Computed values

1. Cs₃FeI₄F [Cm]: r2SCAN+U volume 45.0 Å^3/atom
2. Be3B14 [R3m]: SCAN enthalpy of formation 0.01 eV/atom
3. ZnO [P6₃/mmc]: r2SCAN volume 9.9 Å^3/atom; vs expt.: ZnO (P63mc): volume = 11.90 Å³/atom (298 K, diffraction)
4. Nb2V4InSn [Pmmn]: r2SCAN volume 16.9 Å^3/atom
5. Mn2IrPtAlSi [P21/m], (201) surface: r2SCAN surface formation energy 1.69 J/m2
6. La₂PtGe₂ [I4₁md]: PBEsol volume 23.9 Å^3/atom
7. Nb₅Fe₃ [P4/mmm]: r2SCAN compression modulus 166 GPa
8. HfP₂Se₆ [C2]: r2SCAN+rVV10 volume 27.2 Å^3/atom
9. Ge₂Te₃ [C2/c]: rev-vdW-DF2 magnetic moment 0.00 μB per atom
10. MgMnTc₂O₆ [R3]: r2SCAN+U enthalpy of formation -2.06 eV/atom
11. CoWO3(CO3) [P21/c]: r2SCAN+U+rVV10 magnetic moment 0.00 μB per atom
12. AlPO₂S₂ [P4₂/m]: HSE06 calculated Eg^dir 4.49 eV
13. LiPd₂H₄ [Fd3̄m]: r2SCAN Bader charge on H -0.27 e
14. MnCo₂Si₂ [C2/m]: r2SCAN (remark: the magnetic order is undecided) magnetic moment 0.70 μB per atom
15. NaLaTaMoO₆ [P2₁]: r2SCAN largest site-resolved magnetic moment 1.52 μB, spontaneous magnetization 0.00 T, energy of the lowest non-ferromagnetic order relative to the ferromagnetic state -53 meV per magnetic atom
16. Pt2Se [P4/nmm]: r2SCAN+rVV10 volume 17.7 Å^3/atom
17. Mn₃F₈ [Cmmm]: r2SCAN+U magnetic moment 1.18 μB per atom
18. AgSbS₂ [P4₁22]: r2SCAN volume 22.4 Å^3/atom; vs expt.: AgSbS2 (C2/c): volume = 23.17 Å³/atom (diffraction)
19. Y₃NTe₃ [Imm2]: r2SCAN+rVV10 volume 31.3 Å^3/atom
20. Y₂MgCo₅Ni₄ [Cm]: r2SCAN density ρ 7.28 g cm⁻³, formation energy ΔEcp relative to the most competing phases 47 meV per atom, E_coh 4.52 eV/atom, DOS at the Fermi level 0.65 per eV per atom
21. YFe₂Al₂C [P4/mmm], (001)-oriented surface, treated as non-magnetic: PBEsol surface formation energy 1.70 J/m2
22. Ba₂Mn₂O₅ [C2]: r2SCAN shear modulus 64 GPa, modulus of elasticity 160 GPa
23. Sc₂TiS₄ [Fd3̄m]: r2SCAN enthalpy of formation -1.90 eV/atom
24. W₂AuP₃ [P6̄m2]: r2SCAN+rVV10 magnetic moment 0.00 μB per atom
25. delafossite AgScO₂ [R3̄m]: HSE06 calculated VBM–CBM gap 3.51 eV; vs expt.: optical gap = 3.8 eV (powder, diffuse reflectance)
26. NbPt₃Si [Cmcm]: r2SCAN volume 15.7 Å^3/atom
27. SbBr₃Cl₆ [P1̄]: optB86b-vdW enthalpy of formation -0.51 eV/atom
28. NbSn₂ [P6₂22], treated as non-magnetic: r2SCAN density ρ 8.12 g cm⁻³, E_coh 4.41 eV/atom, DOS at the Fermi level 0.703 per eV per atom; vs expt.: NbSn2 (Fddd): density = 8.08 g/cm³
29. BaTa₃Zn₅ [P3̄m1]: r2SCAN volume 21.2 Å^3/atom
30. TiCrB₄ [P6/mmm]: r2SCAN magnetic moment 0.33 μB per atom
31. SnV₃O₉ [Cc]: r2SCAN+U compression modulus 40 GPa
32. Cu2ZrO3 [P21/c]: r2SCAN enthalpy of formation -2.05 eV/atom